First-principles data

AgAlSe2 (R-3m) by DFT-LDA => formation energy from the elements -0.5 eV per atom
Ir2PtCu2Al3 (Cmm2) by HSE06 hybrid DFT => formation energy from the elements -0.6 eV per atom
LuRu3B (Pm-3m) by MS2 => formation energy from the elements -0.3 eV per atom
ErMnCo4 (F-43m) by SevenNet-0 (machine-learned potential) => formation energy from the elements -0.1 eV per atom
K4Na2PAs (P-6m2) by r2SCAN+SOC => formation energy from the elements -0.5 eV per atom
Ba2Sb3AsBi2 (P1) by DFT (PBEsol) => formation energy from the elements -0.5 eV per atom
KTaO3 (R-3) by DFT (PBEsol) => formation energy from the elements -2.7 eV per atom [expt.: KTaO3 (perovskite, Pm-3m): formation enthalpy = -1408 kJ/mol (powder, calorimetry)]
Ga6P2AsSb3 (P3m1) by GAM => formation energy from the elements -0.2 eV per atom